With PBE0, we obtain for CuSiO3·H2O dioptase a calculated band gap of 5.1 eV. In experiments on it, the band gap is 3.8 eV (rhombohedral dioptase, hexahydrate, powder, 300 K, UV-VIS reflectance).
Calculations on delta3-molybdenum mononitride with GGA-PBE yield a magnetic moment of 0.0 μB/atom.